Crystal & Symmetry & System & Functional & Remark & Result & experiment \\
\hline
PbSn$_{2}$GeTe$_{4}$ & Cm & temperature: 600, doping: 19 & r2SCAN & - & N$_{v}$*K* (p-type, 10¹⁹ cm⁻³, 600 K) 12.5; power factor S²σ at optimal hole doping at 600 K for a relaxation time of 10 fs 72.3 μW/(cm K²); best-axis power factor S²σ at optimal hole doping at 600 K for a relaxation time of 10 fs 89.2 μW/(cm K²); p-type power factor anisotropy at 600 K (best-axis peak over worst-axis value at the same doping) 1.7 & - \\
BeGa2O4 & I-42d & (321) surface & r2SCAN & may be polar & surface energy per unit area 1.67 J/m^2 & - \\
MgIn$_{2}$GeN$_{4}$ & I$\bar{4}$ & - & r2SCAN+rVV10 & - & shear elastic modulus 72 GPa; Young's modulus E 186 GPa & - \\
ZrNbN & P4/nmm & - & r2SCAN & - & bulk modulus B$_{0}$ 208 GPa & - \\
(B$_{3}$P$_{4}$H$_{16}$)(BF$_{4}$) & P1 & - & HSE06 & - & calculated minimum direct energy gap 7.04 eV & - \\
Hf2Zr3Ir3 & P63/mcm & - & linear response in r2SCAN & - & EPC constant λ calculated with r2SCAN 0.83 & - \\
2H-GaAs & - & - & r2SCAN & - & enthalpy of formation -0.44 eV atom⁻¹ & GaAs (F-43m): formation enthalpy -71 kJ/mol (298 K) \\
Na$_{2}$Zn$_{4}$W$_{4}$SiO$_{16}$F$_{6}$ & C2/m & - & r2SCANh & - & calculated minimum direct energy gap 4.54 eV; calculated band gap including spin-orbit coupling 4.40 eV; mass density 6.32 g cm⁻³; energy relative to competing phases 36 meV/atom & - \\
Zn$_{3}$As$_{2}$ & C2/c & - & r2SCAN & - & volume per atom 20.2 Å³ per atom & Zn3As2 (Pn-3m): volume 19.61 Å³/atom (diffraction) \\
LuS$_{2}$ & P4/nmm & - & vdW-DF3-opt2 & - & enthalpy of formation -1.73 eV atom⁻¹ & - \\
Ba$_{4}$Y$_{3}$AgAl$_{4}$O$_{15}$ & P3m1 & - & HSE06 & - & calculated band-gap energy 4.54 eV & - \\
MgNiO2 & R-3m & - & r2SCAN+U+rVV10 & - & mass density 5.22 g cm⁻³; energy relative to competing phases 12 meV/atom & - \\